We ran SevenNet-0 (machine-learned potential) on MgNaBN2 (space group I-4m2, No. 119) and found that its atomic volume is 15.2 Å3/atom. We ran PBE0 on Al3BN4 (space group R3m, No. 160) and found that its theoretical energy gap is 4.98 eV. We ran rVV10+SOC on ZrV2S4Se2 (space group P-3m1) (-1.5% biaxial strain in the (0001) plane) and found that its DOS within ~0.2 eV of E_F is 0.398 states/eV per atom, its largest atomic spin magnetic moment is 1.101 μB and its maximum magnitude of the site-projected orbital moment is 0.011 μB. When Ba3Lu2O7 (space group I4/mmm) (at 3 GPa) is calculated with r²SCAN, the (V − V_0)/V_0 is -2.698 %. When YTl2BiSe4 (space group P2/m) is calculated with HSE, the theoretical energy gap is 1.01 eV. When Al2GaPAs2 (space group Imm2, No. 44) is calculated with r²SCAN, the a is 3.963 Å, the lattice parameter b is 11.89 Å, the c-axis length is 5.605 Å, the ρ_calc is 3.829 g/cm³, the mean nearest-neighbour distance is 2.400 Å and the mean bond length at the P site for 2-fold coordination is 2.372 Å. We ran PET-OMat-S (machine-learned potential) on Ni5Pt (space group P-6m2, No. 187) (-0.75% biaxial strain in the (0001) plane) and found that its strain-induced change in total energy is 1.677 meV atom⁻¹ and its mean in-plane normal stress in the tension-positive convention is -3.061 GPa. When Rh3V (space group Pm-3m, No. 221) is calculated with GGA-PBEsol, the DOS within ~0.4 eV of E_F is 0.732 states/eV per atom and the maximum zone-centre vibrational frequency of the computational cell is 291.6 cm⁻¹. When Cd3HgS3Te (space group R3m) is calculated with Stillinger-Weber (force field), the bulk elastic modulus is 57 GPa. When MoNb (space group Pm-3m, No. 221) is calculated with AM05, the ΔH_f is -0.12 eV/atom. We ran vdW-DF-cx on NaLi3B2F10 (space group C2/m) (remark: doubtful: the cell and its end members may not have kept one structure) and found that its formation energy referenced to the I41/amd phases of Li2BF5 and Na2BF5 is 0.552 meV atom⁻¹. When ordered Ge0.25Si0.75 (space group Pmmn, No. 59) (+3% biaxial strain in the (001) plane) is calculated with TASK, the theoretical energy gap is 0.51 eV. We ran GGA-PBEsol on AuGeSb (space group P213, No. 198) (on the lattice of AuSnSb) (remark: without LO-TO splitting) and found that its highest phonon wavenumber at q = 0 (without LO–TO splitting) is 161 cm⁻¹. We ran r²SCAN on ordered Cd0.8Zn0.2Se (space group R-3m, No. 166) and found that its ΔH_f is -0.62 eV/atom. When AlScSb2S6 (space group R3m, No. 160) is calculated with MS1 (remark: doubtful), the average electron effective mass is 0.64 m0. When SrHfO3 (strontium hafnium oxide) (space group R-3, No. 148) is calculated with TPSSh, the theoretical minimum direct band gap is 5.743 eV. When SrHfO3 (Pnma) is measured, the band gap is 6.1 eV (film, spectroscopic ellipsometry).